With r2SCAN+rVV10, we obtain for InSbS [Pnma, no. 62] a volume of 27.6 Å³ per atom.
Calculations on Ca2BiScGe2O9 [P21/c] with r2SCAN yield a volume of 14.0 Å³ per atom.
With r2SCAN, we obtain for Na2BiSbSe4 [P21/m] a volume of 26.5 Å³ per atom.
With r2SCAN, we obtain for Ti6Sn7O26 [P-421m] a volume of 11.3 Å³ per atom.
With r2SCAN, we obtain for Sn$_{3}$W$_{2}$O$_{9}$ [P$\bar{1}$, no. 2] a volume of 19.8 Å³ per atom.
Calculations on RbBiO$_{3}$ [Pm$\bar{3}$m, no. 221] with r2SCAN yield a volume of 15.3 Å³ per atom.
As measured, CaTe (Fm-3m) has a volume of 31.93 Å³/atom (diffraction). Calculations on rock-salt CaTe [Fm$\bar{3}$m, no. 225] with r2SCAN yield a volume of 32.5 Å³ per atom.
Calculations on ZnNiSe$_{2}$ [Pmm2, no. 25] with r2SCAN yield a volume of 21.6 Å³ per atom.
Calculations on Sn$_{2}$WS$_{2}$ [P$\bar{6}$m2, no. 187] with vdW-DF-cx yield a volume of 22.3 Å³ per atom.
Calculations on GeAs [Pnnm] with HSE06 yield a volume of 30.0 Å³ per atom.
With r2SCAN, we obtain for TlAlTe$_{2}$ [I4/mcm, no. 140] a volume of 32.0 Å³ per atom.
Calculations on WReB [Ima2] with r2SCAN yield a volume of 11.9 Å³ per atom.
Calculations on Pb$_{7}$Ti$_{4}$Sn$_{3}$O$_{21}$ [R3, no. 146] with r2SCAN yield a volume of 13.0 Å³ per atom.
Calculations on LiIn$_{2}$GaAs$_{2}$Se$_{2}$ [P$\bar{4}$m2, no. 115] with r2SCAN+rVV10 yield a volume of 25.5 Å³ per atom.
With PBEsol, we obtain for Sr5Rh2Pd2Ge4H5F [I-4m2] a volume of 17.6 Å³ per atom.
Calculations on BaPd5Sb4 [I-4] with r2SCAN yield a volume of 24.1 Å³ per atom.